DFT results

formula & space group & case & functional & remark & highest optical phonon frequency at Γ [cm^-1] & lab value \\
\hline
Na$_2$SnSTe$_2$ & P3m1 & with the lattice vectors of Ag$_2$SnSTe$_2$ & hybrid DFT (HSE06) & without LO-TO splitting & 249 & - \\
BeCdO$_2$ & I$\bar{4}$2d & - & PBEsol+D3(BJ)-ATM & without LO-TO splitting & 714 & - \\
Ti$_3$Pb & Cmcm & - & hybrid DFT (HSE06) & without LO-TO splitting & 284 & - \\
3R-InSe & - & - & rev-vdW-DF2 & without LO-TO splitting & 217 & highest zone-centre phonon 227 cm⁻¹ (gamma (layered), Raman) \\
BiTe & Fm$\bar{3}$m & with the lattice vectors of InTe & DFT (r2SCAN) & without LO-TO splitting & 132 & BiTe (P-3m1): highest zone-centre phonon 128 cm⁻¹ (film, Raman at room temperature) \\
ScInS$_3$ & P2$_1$/m & - & PET-OMat-S+D3(BJ) (machine-learned potential) & without LO-TO splitting & 363 & - \\
ScMn$_2$Si$_2$ & I4/mmm & - & hybrid DFT (HSE06) & doubtful; without LO-TO splitting & 497 & - \\
MgMoTeO6 & P312 & on the lattice of MgMnTeO6 & DFT (PBEsol) & without LO-TO splitting & 764 & - \\
NaO$_3$ & P2$_1$ & pressure: 20 GPa & hybrid DFT (HSE06) & without LO-TO splitting & 1183 & - \\
Sn$_2$GeSe$_6$ & R$\bar{3}$ & - & DFT-LDA & without LO-TO splitting & 260 & - \\
Rb2ZnCl4 & I4/mmm & - & DFT (PBEsol) & without LO-TO splitting & 219 & - \\
Sn2Pb2S2TeSe & Pm & +2.4% uniaxial strain along [100] & DFT-LDA & without LO-TO splitting & 253 & - \\
Sn$_3$Si$_5$GeC$_3$ & Cm & (001) plane strained biaxially by -1.5% & DFT (PBEsol) & without LO-TO splitting & 716 & - \\
NaSbTe$_2$ & R3m & - & PET-MAD-S 1.6 (machine-learned potential) & without LO-TO splitting & 163 & - \\
thortveitite-type In2Ge2O7 & C2/m & +1.5% biaxial strain in the (001) plane & DFT (PBEsol) & without LO-TO splitting & 969 & - \\
Cd$_3$ZnS$_3$Te & P3m1 & (0001) plane strained biaxially by +1.5% & DFT (PBEsol) & without LO-TO splitting & 311 & - \\